Simulation summary

With r²SCAN, we obtain for Mn2Fe2AuZn [P4/nmm, no. 129] an atomic volume of 13.9 Å^3/atom.
Calculations on Ag5SbTe4 [Cmc21, no. 36] with r2SCAN+rVV10 yield an atomic volume of 26.8 Å^3/atom.
Calculations on La(OH)3·H2O [P1, no. 1] with r2SCAN+D4 yield an atomic volume of 9.5 Å^3/atom.
Calculations on Re4B [P63/mmc] (no spin) with r²SCAN yield an atomic volume of 13.1 Å^3/atom.
Calculations on BaCaF4 [P4/mmm, no. 123] with r²SCAN yield an atomic volume of 16.5 Å^3/atom.
Calculations on HfNi2B2C [I4/mmm, no. 139] with r²SCAN yield an atomic volume of 9.9 Å^3/atom.
Calculations on BaLaAlO4 [I4mm, no. 107] with r²SCAN yield an atomic volume of 13.6 Å^3/atom.
With rev-vdW-DF2, we obtain for magnesium indium telluride (MgIn2Te4) [I-42m, no. 121] an atomic volume of 35.4 Å^3/atom.
With r²SCAN, we obtain for Gd3InN [Pm-3m, no. 221] an atomic volume of 23.2 Å^3/atom. In experiments on it, the volume is 23.00 Å³/atom (diffraction).
With r2SCAN+rVV10, we obtain for CsGaGeO4 [P63, no. 173] an atomic volume of 17.2 Å^3/atom.
With r2SCAN0, we obtain for SiB2O5 [C2, no. 5] an atomic volume of 8.5 Å^3/atom.
Calculations on Ca5Ge3 [I4/mcm, no. 140] with r²SCAN yield an atomic volume of 27.4 Å^3/atom. Experimentally, it has a volume of 27.69 Å³/atom (diffraction).
With r2SCAN+U, we obtain for KBaMnO4 [Pnma, no. 62] an atomic volume of 16.6 Å^3/atom.
Calculations on Cs5Co2F12 [P4/m, no. 83] with r2SCAN+U yield an atomic volume of 20.7 Å^3/atom.
With r²SCAN, we obtain for La5AsTe3 [P63/mcm, no. 193] an atomic volume of 30.5 Å^3/atom.
With r2SCAN+rVV10, we obtain for Gd(OH)2Cl [P21/m, no. 11] an atomic volume of 11.8 Å^3/atom. Measurements on it find a volume of 12.16 Å³/atom (293 K, diffraction).
With r²SCAN, we obtain for Y3Sc2Al5B20 [C2/m, no. 12] an atomic volume of 9.9 Å^3/atom.
Calculations on manganese tetraborate (MnB4O7) [F-43m, no. 216] with r²SCAN yield an atomic volume of 8.6 Å^3/atom.
Calculations on PtI3Br [Cc, no. 9] with r2SCAN+rVV10 yield an atomic volume of 34.0 Å^3/atom.
Calculations on rhombohedral perovskite rubidium germanium iodide with r2SCAN+rVV10 yield an atomic volume of 41.2 Å^3/atom. When RbGeI3 (Pm-3m) is measured, the volume is 43.07 Å³/atom (diffraction).
Calculations on BaBiO2I [Cmcm] with r2SCAN+rVV10 yield an atomic volume of 24.8 Å^3/atom. Measurements on it find a volume of 24.69 Å³/atom (diffraction).
Calculations on Au3Cl3F4 [P-1, no. 2] with r2SCAN+rVV10 yield an atomic volume of 19.9 Å^3/atom.
With r²SCAN, we obtain for NiAl2GeO6 [R3] an atomic volume of 9.0 Å^3/atom.
With r²SCAN, we obtain for Na2PdSn2 [I41/a] an atomic volume of 22.6 Å^3/atom.